tetragonal NaAlC in P4/nmm; r²SCAN; bulk elastic modulus: 81 GPa
Li5AuO4 in C2/m; PBE0; net magnetic moment μ: 0.00 Bohr magnetons per atom
rhombohedral (COS)(CO2)7 in R3; r²SCAN+rVV10; bulk elastic modulus: 10 GPa
monoclinic Ge2MoO6(010) surface in C2/m; r²SCAN+rVV10; surface energy σ: 1.30 J m⁻²
skutterudite PrFe4As12; r²SCAN; E_f: -0.30 eV/atom
hexagonal Ba2AlNbO6(10-13) surface in P6_3/mmc; r²SCAN; surface energy σ: 1.30 J m⁻²
orthorhombic Th3As in Pbcm, spin polarisation off; r²SCAN; mean atomic volume: 30.4 Å³ per atom
BaLa2UO7 in Cmcm; PBE0; net magnetic moment μ: 0.00 Bohr magnetons per atom
orthorhombic Cu11Sb3 in Amm2; r²SCAN; calculated E_g: 0.00 eV
orthorhombic LiSr3PaN4 in Pnna; r²SCAN; mean atomic volume: 18.9 Å³ per atom
Rb2Ir3O8 in R-3m; r²SCAN; shear modulus: 32 GPa; Young's modulus (Y): 83 GPa
Ba2ZrWO6 in Fm-3m; r²SCAN; mean atomic volume: 14.1 Å³ per atom
rhombohedral CaSnO3 in R-3; B3LYP; calculated lowest direct bandgap: 5.18 eV; calculated band-gap energy (incl. SOC): 4.93 eV; theoretical density: 5.02 g/cm^3; decomposition energy (negative if stable): -14 meV atom⁻¹ [measured: band gap 4.4 eV (powder, optical absorption); CaSnO3 (perovskite type, Pnma): density 5.572 g/cm³ (X-ray cell volume)]
tetragonal RbNi18Al12Te2 in P4/mmm; r²SCAN; theoretical density: 6.40 g/cm^3; cohesive energy: 4.58 eV/atom; total density of states (TDOS) at E_F: 0.479 per eV per atom
cubic ZrPtGe(111) surface in F-43m; r²SCAN; surface energy σ: 1.80 J m⁻²
KY4Ge5 in Cmcm; r²SCAN; bulk elastic modulus: 49 GPa
orthorhombic IrPt3Si2(010) surface in Pmn2_1; r²SCAN; E_vac − E_F: 5.10 eV
hexagonal ScHfN2 in P6_3/mmc; r²SCAN; mean atomic volume: 11.4 Å³ per atom
Ti2ZnN in P-3m1, (0001) surface, slab: large; RPBE; ΔE_H (RPBE): 0.04 eV
tetragonal Cd2OSe(102) surface in I-42d; r²SCAN; ionization energy: 5.81 eV
monoclinic CaSc7In8Te16 in C2/m; r²SCAN+rVV10; theoretical density: 5.69 g/cm^3; decomposition energy (negative if stable): 28 meV atom⁻¹; cohesive energy: 3.91 eV/atom; total density of states (TDOS) at E_F: 0.07 per eV per atom
rhombohedral Mg6Zn7InTe7Se7 in R3; HSEsol; mean atomic volume: 27.4 Å³ per atom
tetragonal Ti2Cu2GeSi in P4/nmm; r²SCAN; net magnetic moment μ: 0.00 Bohr magnetons per atom
tetragonal Bi4TiSi2O12 in I-42d; r²SCAN; bulk elastic modulus: 55 GPa
orthorhombic NiZnSi in Pnma; r²SCAN; mean atomic volume: 13.2 Å³ per atom
trigonal Li2Y2Zr5N8 in P-3m1; r²SCAN; mean atomic volume: 12.1 Å³ per atom
anti-ReO3 Cu3N; HSE; calculated E_g: 0.97 eV [measured: optical gap 1.92 eV (anti-ReO3, UV-vis absorption)]
ZrO2 in R-3, (11-20) surface; r²SCAN; ionization energy: 6.51 eV
cubic Sc3Te4(100) surface in I-43m; r²SCAN (remark: on (100), next to Sc); r2SCAN CO2(g) dissociative chemisorption barrier: 0.07 eV; r²SCAN barrier height ΔE‡ for dissociating adsorbed CO2: 1.34 eV; r2SCAN saddle-point energy for CO2 dissociation: 0.07 eV; r²SCAN co-adsorption energy of adjacent CO2 fragments: -0.10 eV
cubic MgSc2O4 in Fd-3m, oxygen monovacancy; r²SCAN, against HSE06's band edges; thermal ionisation energy of the V_O donor to the conduction band: 1.64 eV; deepest defect level measured from the nearest band edge: 2.47 eV
orthorhombic Ta3Ni4Pt2 in Immm, neutral nickel monovacancy, Ni-rich limit; r²SCAN; ΔE_f: 1.78 eV
monoclinic Sc4Zr2C5 in C2/m; r²SCAN; theoretical density: 4.38 g/cm^3; decomposition energy (negative if stable): 57 meV atom⁻¹; cohesive energy: 6.68 eV/atom; total density of states (TDOS) at E_F: 0.07 per eV per atom